With DFT-PBEsol, we obtain for monoclinic TiAu6Pb (C2/m) a cell volume per atom of 19 A^3/atom.
With DFT-PBEsol, we obtain for Nb4MoGa (P4/mcc) a cell volume per atom of 17 A^3/atom.
Calculations on red lead (Pb3O4) (-1% equibiaxial strain in (100)) with DFT-PBEsol yield a cell volume per atom of 18 A^3/atom. In the lab, unstrained Pb3O4 (P42/mbc) shows a volume of 18.20 Å³/atom (293 K, diffraction).
With rVV10, we obtain for 1T-niobium ditelluride (uniaxial [11-20] strain of -0.8%) a cell volume per atom of 28 A^3/atom. Experiment gives unstrained NbTe2 (C2/m) a volume of 26.20 Å³/atom (diffraction).
With r2SCAN-L, we obtain for orthorhombic Ru3NiAl4 (Cmmm) a cell volume per atom of 13 A^3/atom.
Calculations on tetragonal aluminum arsenide (I4/mmm) with GFN1-xTB (tight binding) yield a cell volume per atom of 17 A^3/atom. As measured, AlAs (F-43m) has a volume of 22.67 Å³/atom (diffraction).
Calculations on orthorhombic NbWAgCu (Pmm2) with DFT (LDA) yield a cell volume per atom of 15 A^3/atom.
With GAM, we obtain for tetragonal NiCo2Ge2 (P4/mbm) a cell volume per atom of 12 A^3/atom.